First-principles data

r²SCAN gives a (001)-oriented surface of tetragonal ordered Ba$_{0.75}$Sr$_{0.05}$Ca$_{0.2}$ (No. 123) (outermost layer a half-occupied layer of BaSr, subsurface 2 Ba) a specific surface energy of 0.40 J/m². HSE06 predicts that the complex formed by Sn substituting for Ga and Fe substituting for Ga in α-gallium(III) nitride (remark: shallow levels aren't counted) has a highest thermodynamically stable charge state of 1 e and a lowest stable charge state q$_{min}$ of 0 e. r²SCAN gives a (10$\bar{1}$0)-oriented surface of α-tantalum hemicarbide (outermost layer Ta, subsurface C) a mean of the two principal surface stresses (tension positive) of 2.9 N/m. r²SCAN gives Cu5V2O10 (P21/c) a calculated E$_{gap}$ of 0.76 eV. In experiments on Cu5V2O10 (P21/c), the band gap is 2.03 eV (film, spectroscopic ellipsometry). r2SCAN with HSE06 band edges predicts that a native S interstitial in triclinic GaPSeS$_{3}$ (No. 1) (remark: further charges may be stable) has a charge-state transition level (+2/0) referenced to the VBM of 0.46 eV and a charge-state transition level (+2/0) under the CBM of 2.68 eV. HSE06 gives a P vacancy in cubic ordered GaAs$_{0.25}$P$_{0.75}$ (No. 215) a charge-state transition level (+3/+1) referenced to the VBM of 0.15 eV, a charge-state transition level (+3/+1) under the CBM of 1.79 eV, a charge-state transition level (+1/-1) referenced to the VBM of 0.85 eV and a charge-state transition level (+1/-1) under the CBM of 1.09 eV. r²SCAN gives the (10-11) surface of Mg2InN (P63/mmc) (ending in Mg over N and, on the other side, ending in In over Mg and N) an average surface energy of the two slab faces of 0.87 J/m² and a mean direction-averaged surface stress (tensile positive) of 0.9 N/m. r2SCAN+rVV10 with HSE06 band edges predicts that Al substituting for Si in tetragonal AgCuZnSiTe$_{4}$ (No. 82) has a charge-state transition level (0/-1) referenced to the VBM of 0.04 eV and a charge-state transition level (0/-1) under the CBM of 0.94 eV. HSE06 gives the (100) surface of YAgS2 (Pnma) (ending in S over Ag, from the bulk band edges) an ionization potential of 7.06 eV. r2SCAN with HSE06 band edges predicts that C substituting for O in orthorhombic zirconium diphosphate (ZrP$_{2}$O$_{7}$) (No. 58) (2c position, (x, y, z) = (0, 0.5, 0)) (remark: further charges may be stable; The perfect crystal gains by a distortion that a defect or a carrier set off in another calculation, so it is probably unstable at 0 K, and these numbers are for the undistorted form) has a N$_{unpaired}$ (q = +2) of 0.00, a N$_{unpaired}$ (q = 0) of 2, a N$_{unpaired}$ (q = -1) of 1 and a N$_{unpaired}$ (q = -2) of 0.00. HSE06 gives a (001)-oriented surface of monoclinic lithium peroxide (Li$_{2}$O$_{2}$) (No. 12) (outermost layer Li, subsurface O, from the bulk band edges) an ionization potential of 5.33 eV. r²SCAN predicts that a (10$\bar{1}$4)-oriented surface of rhombohedral AgIrF$_{6}$ (No. 148) (outermost layer F, subsurface F) has a mean of the two principal surface stresses (tension positive) of 0.4 N/m. r2SCAN with HSE06 band edges gives interstitial H in KSrCoH6 (F-43m) a charge-state transition level (+1/0) referenced to the VBM of 3.12 eV and a charge-state transition level (+1/0) under the CBM of 1.26 eV. r2SCAN with HSE06 band edges gives an O vacancy in majindeite (Mg$_{2}$Mo$_{3}$O$_{8}$) (6c position, (x, y, z) = (0.49, 0.51, 0.58)) a charge-state transition level (+2/+1) referenced to the VBM of 1.38 eV, a charge-state transition level (+2/+1) under the CBM of 1.60 eV, a charge-state transition level (+1/0) referenced to the VBM of 1.67 eV, a charge-state transition level (+1/0) under the CBM of 1.31 eV, a charge-state transition level (0/-1) referenced to the VBM of 2.61 eV and a charge-state transition level (0/-1) under the CBM of 0.37 eV. r2SCAN+rVV10 gives trigonal V$_{2}$CTe$_{2}$ (No. 164) a strain ε of the layer when freed from the bulk of 0.0 %, a d$_{interlayer}$ (bulk) of 9.54 Å and a shortest distance between atoms in adjacent layers of 4.11 Å. r2SCAN+rVV10 with HSE06 band edges gives N on Se's site in CdZn4Te4Se (Imm2) (in the growth that favours it most) a defect formation energy ΔH$_{D}$,q (q = 0, E$_{F}$ = E$_{V}$) of 2.61 eV and a defect formation energy ΔH$_{D}$,q (q = -1, E$_{F}$ = E$_{V}$) of 2.65 eV. r²SCAN predicts that a small hole polaron in monoclinic Ca$_{2}$Zr$_{3}$O$_{8}$ (No. 12) has a self-trapping energy of 0.78 eV, a level position above the VBM of 2.16 eV, a lattice distortion energy of 1.38 eV and a hopping barrier of 0.28 eV. HSE06 predicts that interstitial H in Mg2Si2As3P (C2) has a charge-state transition level (+1/-1) referenced to the VBM of 1.25 eV and a charge-state transition level (+1/-1) under the CBM of 0.58 eV. r2SCAN+rVV10 gives rhombohedral GeSb$_{6}$Te$_{10}$ (No. 166) a formation energy per atom of -0.12 eV/atom. As measured, GeSb6Te10 (R-3m) has a formation enthalpy of -191.51 kJ/mol (layered tetradymite-like, 298 K, silver-saturated, extrapolated from 455-505 K, EMF of galvanic cells). r2SCAN with HSE06 band edges predicts that the point defect N_S in Ir2GaBiS6 (No. 11) (lattice site 2e (0.05, 0.25, 0.8), growth environment where the defect forms most readily) has a defect formation energy ΔH$_{D}$,q (q = +1, E$_{F}$ = E$_{V}$) of 3.64 eV, a defect formation energy ΔH$_{D}$,q (q = 0, E$_{F}$ = E$_{V}$) of 3.19 eV and a defect formation energy ΔH$_{D}$,q (q = -1, E$_{F}$ = E$_{V}$) of 3.23 eV. r²SCAN predicts that a (10$\bar{1}$4)-oriented surface of rhombohedral BaZn(CO$_{3}$)$_{2}$ (No. 148) (outermost layer O, subsurface O and CO) has an O surface-atom displacement along the outward normal, referenced to the slab center of -0.13 Å. r2SCAN+U+rVV10 predicts that MoOF2 (Immm) has a calculated E$_{gap}$ of 0.00 eV. r2SCAN+rVV10 predicts that the (110) surface of CsBrF (I4/mmm) (ending in CsBrF over CsBrF) has a Cs surface-atom displacement along the outward normal, referenced to the slab center of 0.01 Å, a F surface-atom displacement along the outward normal, referenced to the slab center of -0.09 Å and a Br surface-atom displacement along the outward normal, referenced to the slab center of 0.05 Å. r²SCAN predicts that the (101) surface of YSi3 (I4/mmm) (ending in 2 Si over Si) has a work function Φ of 4.42 eV. DD-RSH-CAM predicts that a native Sc interstitial in cubic scandium trifluoride (ScF$_{3}$) (No. 221) has a charge-state transition level (+3/+2) referenced to the VBM of 8.75 eV and a charge-state transition level (+3/+2) under the CBM of 5.34 eV. r2SCAN with HSE06 band edges predicts that N substituting for O in cubic Ba$_{2}$PtZrO$_{6}$ (No. 225) has a N$_{unpaired}$ (q = +1) of 2, a N$_{unpaired}$ (q = 0) of 1 and a N$_{unpaired}$ (q = -1) of 0.00. r²SCAN gives a (001)-oriented surface of tetragonal Sc$_{5}$Ag$_{4}$Zn (No. 123) (outermost layer Sc, subsurface Ag, Sc and Zn) a work function Φ of 3.43 eV. HSE06 predicts that a P-on-In antisite defect in cubic ordered In$_{0.25}$Al$_{0.75}$P (No. 215) has a charge-state transition level (+2/+1) referenced to the VBM of 1.33 eV, a charge-state transition level (+2/+1) under the CBM of 1.08 eV, a charge-state transition level (+1/0) referenced to the VBM of 1.65 eV, a charge-state transition level (+1/0) under the CBM of 0.76 eV, a charge-state transition level (0/-1) referenced to the VBM of 2.13 eV and a charge-state transition level (0/-1) under the CBM of 0.28 eV. r2SCAN with HSE06 band edges predicts that a S vacancy in orthorhombic La$_{3}$CuO$_{2}$S$_{3}$ (No. 62) (growth environment most conducive to this defect, lattice site 4c (0.28, 0.25, 0.71)) has an energy of defect formation with the Fermi level at the gap centre of 1.80 eV. r²SCAN predicts that the (001) surface of BaCaSn3 (Cmce) (ending in half a plane of Ba over BaSn) has a specific surface energy of 0.55 J/m². r2SCAN with HSE06 band edges predicts that a native Pb interstitial in tetragonal PTO (at the chemical potential limit most favorable to the defect) (remark: further charges may be stable) has an energy of defect formation with the Fermi level at the gap centre of 4.78 eV. HSE06 gives La on Ba's site in Ba3Sc4O9 (R-3m) (site 6c at 0 0 0.42) a charge-state transition level (+1/0) referenced to the VBM of 4.09 eV and a charge-state transition level (+1/0) under the CBM of 0.86 eV.